First-principles data

crystal, symmetry, system, experimental value, functional, result
Bi2MnScO6(111) slab, C2/c, -, -, DFT (r2SCAN), γ_surf 0.80 J m-2
defect chalcopyrite HgGa2Te4, -, -, -, DFT (r2SCAN), ΔE_f -0.37 eV atom⁻¹
ZnSnSbP, I2_12_12_1, -, -, r²SCAN+rVV10, net spin moment 0.00 μB per atom
Cs2KMg2F7, I4/mmm, -, -, DFT (r2SCAN), net spin moment 0.00 μB per atom
V2MoRu, Fm-3m, -, -, DFT (r2SCAN), net spin moment 0.00 μB per atom
TiHg, P4/mmm, -, -, DFT (r2SCAN), maximum local moment m_max 1.00 μ_B; μ_0M 0.00 T; magnitude of the spin polarization at the Fermi level 0.00 %; magnetic energy difference ΔE = E_other − E_FM (lowest-energy other order) -6 meV per magnetic atom
Fe3Co4, I4/mmm, -, -, DFT (r2SCAN), net spin moment 2.28 μB per atom
SnVO4, I41md, -, -, r²SCAN+U, net spin moment 0.00 μB per atom
L21 Co2NbGa(331) slab, -, -, -, DFT (r2SCAN), γ_surf 2.64 J m-2
Y2IrO6, P2_12_12_1, -, -, DFT (r2SCAN), calculated minimum direct band gap 1.01 eV
NaBaPS4, P2_1/m, -, -, hybrid DFT (HSE06), calculated band gap 3.39 eV
V2Mn3CoGa2, R3m, -, -, DFT (r2SCAN), net spin moment 0.96 μB per atom
Zr2S(100) slab, Pnnm, -, -, DFT-PBEsol, work function 3.98 eV
Mg3WN4, Pmn2_1, -, -, an optimally tuned hybrid (PBE-based), tuned short-range exact-exchange mixing parameter 20.5 %; Wannier spread Ω of the orbital used for tuning 1.62 Å²
Be2SnGeAs4, I-4, -, -, AMSET (on r²SCAN's bands), electron mobility μ_n in the solar cell 419.8 cm²/Vs; hole mobility in the cell 485.5 cm²/Vs
FeSiB, C2/m, -, -, DFT (r2SCAN), net spin moment 0.00 μB per atom
Ca3FeRhO6, R-3c, (11-20) surface, -, DFT (r2SCAN), γ_surf 1.06 J m-2
Fe11O12, P-1, -, -, hybrid DFT (HSE06), theoretical density 5.73 g/cm³; formation energy ΔE_cp relative to the most competing phases 31 meV/atom
Fe8Co2Cu(50-1) slab, C2/m, -, -, DFT (r2SCAN), γ_surf 2.57 J m-2
CaCu2S2, P-3m1, -, -, DFT (r2SCAN), theoretical density 4.49 g/cm³; formation energy ΔE_cp relative to the most competing phases 17 meV/atom; cohesive energy of the solid 4.26 eV atom⁻¹
thortveitite-type In2Ge2O7, C2/m, (110) surface, -, DFT (r2SCAN), γ_surf 0.97 J m-2
Li2WO4-IV, C2/c, -, "Li2WO4 (R-3): optical gap 4.1 eV (direct allowed Tauc fit, UV-Vis Kubelka-Munk Tauc plot)", hybrid DFT (HSE06), calculated minimum direct band gap 5.37 eV; calculated electronic band gap E_g with SOC included 5.23 eV
K2PtTe2, Immm, -, -, hybrid DFT (HSE06), calculated minimum direct band gap 2.18 eV
Nd2Co3Al9, Cmcm, -, -, DFT (r2SCAN), B_0 114 GPa
Ti2MoAl, P4/mmm, -, -, DFT (r2SCAN), theoretical density 5.66 g/cm³; formation energy ΔE_cp relative to the most competing phases -17 meV/atom; cohesive energy of the solid 5.01 eV atom⁻¹; total DOS at the Fermi energy 0.58 per eV per atom
CoC4H2O4·3H2O, P-1, -, -, r²SCAN+U+rVV10, theoretical density 2.07 g/cm³; formation energy ΔE_cp relative to the most competing phases 110 meV/atom
tau-Ni23B6, -, -, -, DFT (r2SCAN), shear modulus 97 GPa; Young modulus 255 GPa
Y2Co2Al, Immm, no spin, -, DFT (r2SCAN), shear modulus 30.7 GPa; Young modulus 83.5 GPa
Ti3SnC2 MAX phase, -, -, -, "PBEsol+DMFT at 600 K with a fixed double counting, paramagnetic", "E_g (DMFT, paramagnetic) 0.0 eV; correlation-induced mass enhancement calculated with DMFT 1.12; γ_DMFT per f.u. 5.6 mJ/(mol K²); highest DMFT-calculated instantaneous local moment along the quantization axis 1.56 μ_B; largest screened local moment along one axis from paramagnetic DMFT 0.07 μ_B"
Mg2Ni7, C2/m, -, -, DFT-PBEsol, ΔE_f -0.09 eV atom⁻¹
Co2FeGa, Fm-3m, compare: elements, "volume 11.80 Å³/atom (diffraction), formation enthalpy -103.2 kJ/mol (powder, 298 K, high-temperature direct synthesis calorimetry)", DFT-PBEsol, PBEsol equilibrium volume 11.19 Å3/atom; E_f (PBEsol) -0.231 eV atom⁻¹; maximum local magnetic moment (PBEsol) 2.73 μ_B
Zr2TcRu, Fm-3m, -, -, DFT (r2SCAN), theoretical density 9.09 g/cm³; formation energy ΔE_cp relative to the most competing phases -11 meV/atom; cohesive energy of the solid 6.57 eV atom⁻¹; total DOS at the Fermi energy 0.41 per eV per atom